Simulation summary

r²SCAN run on silicon(IV) oxide (SiO2) (space group I-42d, no. 122) finished: volume per atom = 15 Å³/atom; vs measured: SiO2 (P3121): volume = 12.62 Å³/atom (diffraction)
HSE run on Na2CO3 (space group C2/m) finished: volume per atom = 12 Å³/atom; vs measured: volume = 11.56 Å³/atom (295 K, diffraction)
r²SCAN run on La2B3N3 (space group P-62m, no. 189) finished: volume per atom = 14 Å³/atom
r²SCAN run on HoThSbO2 (space group P4/mmm, no. 123) finished: volume per atom = 20 Å³/atom
r2SCAN+rVV10 run on IrSbS (space group Pca2_1, no. 29) finished: volume per atom = 18 Å³/atom; vs measured: volume = 18.23 Å³/atom (diffraction)
r²SCAN run on Na2LiVO4 (space group I-4, no. 82) finished: volume per atom = 13 Å³/atom
r2SCAN+rVV10 run on Cu4Te4I (space group Immm) finished: volume per atom = 24 Å³/atom
r²SCAN run on LiMg2Al2B10 (space group P6/mmm, no. 191) finished: volume per atom = 9 Å³/atom
r²SCAN run on Bi2GeO5 (space group Cmc2_1, no. 36) finished: volume per atom = 15 Å³/atom; vs measured: volume = 14.46 Å³/atom (diffraction)
GGA-PBEsol run on Ti2ZnAl (space group P4/mmm, no. 123) finished: volume per atom = 15 Å³/atom
r²SCAN run on Sr2Mg2CuP3 (space group P6_3/mmc, no. 194) finished: volume per atom = 22 Å³/atom
r²SCAN run on Li8Pb3 (space group R-3m, no. 166) finished: volume per atom = 19 Å³/atom; vs measured: volume = 19.03 Å³/atom (diffraction)
r²SCAN run on NaCd(SCN)3 (space group P6_3/m, no. 176) finished: volume per atom = 24 Å³/atom
r²SCAN run on BaSrPt (space group Pnma, no. 62) finished: volume per atom = 38 Å³/atom
r²SCAN run on W3Re (space group Pm-3n, no. 223) finished: volume per atom = 16 Å³/atom
GGA-PBEsol run on NaHg (space group Pmma) finished: volume per atom = 24 Å³/atom; vs measured: NaHg (Cmcm): volume = 25.26 Å³/atom (diffraction)
HSE06+D3 run on WMoTe4 (space group P-6m2) finished: volume per atom = 23 Å³/atom
r²SCAN run on Sc2MoC2N (space group Immm, no. 71) finished: volume per atom = 11 Å³/atom
rev-vdW-DF2 run on sodium lanthanum titanate (NaLaTi2O6) (space group R32, no. 155) finished: volume per atom = 12 Å³/atom
HSE run on thallic arsenate (TlAsO4) (space group I-4, no. 82) finished: volume per atom = 20 Å³/atom
r²SCAN run on Mo2Ru5BeB2 (space group P4/mbm, no. 127) finished: volume per atom = 12 Å³/atom
r2SCAN+rVV10 run on BiAlS3 (space group Ama2, no. 40) finished: volume per atom = 26 Å³/atom
GGA-PBEsol run on sodium tetrathioarsenate (Na3AsS4) (space group Pmn2_1, no. 31) finished: volume per atom = 24 Å³/atom
r2SCAN+rVV10 run on potassium hexachlorotantalate(V) (KTaCl6) (space group R-3, no. 148) finished: volume per atom = 28 Å³/atom
r²SCAN run on CaPt2O4 (space group P4_2/mmc, no. 131) finished: volume per atom = 13 Å³/atom
r²SCAN run on ordered Ta0.5Nb0.5Tc (space group Fm-3m, no. 225) finished: volume per atom = 16 Å³/atom
HSE06+D3 run on HfGeTe4 (space group Cmc2_1, no. 36) finished: volume per atom = 27 Å³/atom; vs measured: volume = 29.03 Å³/atom (290 K, diffraction)
r²SCAN run on CaMg2N2 (space group P-3m1) finished: volume per atom = 13 Å³/atom
r²SCAN run on Zr2Ru3Sb2 (space group R3m, no. 160) finished: volume per atom = 18 Å³/atom
r²SCAN run on LiBa2Au (space group R3m, no. 160) finished: volume per atom = 40 Å³/atom
r²SCAN run on Nb4NiP (space group P4/nbm, no. 125) finished: volume per atom = 16 Å³/atom
r²SCAN run on VMoO5(OH) (space group P1) finished: volume per atom = 12 Å³/atom